compound & symmetry & system & theory & remark & result & lab value \\
\hline
BiKO$_{2}$ & R$\bar{3}$m & at 7.5 GPa & r2SCAN meta-GGA & - & unit cell dimension a 3.512 angstrom; c lattice constant 18.03 angstrom; density 7.244 g/cm^3; average nearest-neighbor distance 2.462 angstrom; minimum first-shell coordination distance d$_{min}$ of K 2.667 angstrom; longest K–neighbour distance in the first coordination sphere 2.667 angstrom & - \\
In$_{3}$Ta$_{2}$ & P4/m & - & DFT (PBEsol) & - & density 12.02 g/cm^3; average nearest-neighbor distance 2.872 angstrom; unit cell dimension a 6.574 angstrom; c lattice constant 4.515 angstrom; mean distance between the indium site and the 12 closest atoms 3.030 angstrom & - \\
ScGe$_{2}$SbS$_{5}$ & - & two-dimensional (2D) nanosheet, uniaxial ε = +2% along the shortest lattice translation & HSE06 hybrid DFT & - & calculated band gap E$_{g}$ 1.2 eV & - \\
GeZnSSe & P$\bar{6}$m2 & at 1.5 GPa & rev-vdW-DF2 & doubtful & electron effective mass 0.15 m₀ & - \\
MoTiZr$_{2}$S$_{8}$ & P2/m & -1% [100] uniaxial strain & DFT-LDA & - & calculated band gap E$_{g}$ 0.0 eV & - \\
Pd2Ni2SiGe3 & Pm & +3.6% biaxial strain in the (001) plane, other dimensions held & DFT (PBE) & - & D(E) averaged from about 0.2 eV below to about 0.2 eV above E$_{F}$ 0.337 states/eV per atom; strain-induced change in total energy 31.80 meV per atom; mean biaxial stress (tension positive) 8.762 GPa & - \\
CuPt-ordered Ga$_{0.5}$Al$_{0.5}$As & - & +3.6% [0001] uniaxial strain & WC & - & calculated band gap E$_{g}$ 0.5 eV & - \\
CsKCdSe2 & P-4m2 & - & DFT-LDA & - & electron effective mass 0.27 m₀ & - \\
WS2 & P63/mmc & +1.6% biaxial strain in the (0001) plane & PBE+D3(BJ) & - & strain perpendicular to the (0001) plane -0.507 % & - \\
gamma-ZrH & P4$_{2}$/mmc & at 6 GPa & r2SCAN meta-GGA & - & volume 12 Å³ per atom & ZrH (P42/mmc) at ambient pressure: volume = 13.01 Å³/atom (diffraction) \\
PbSn$_{2}$Si$_{5}$ & Pm & under biaxial strain of +3.6% in the (001) plane & DFT (PBE) & - & D(E) averaged from about 0.2 eV below to about 0.2 eV above E$_{F}$ 0.055 states/eV per atom; strain-induced change in total energy 25.48 meV per atom; mean biaxial stress (tension positive) 4.038 GPa & - \\
ordered Cd$_{0.5}$Zn$_{0.5}$O & R$\bar{3}$m & - & r2SCAN meta-GGA & - & compression modulus 168 GPa & - \\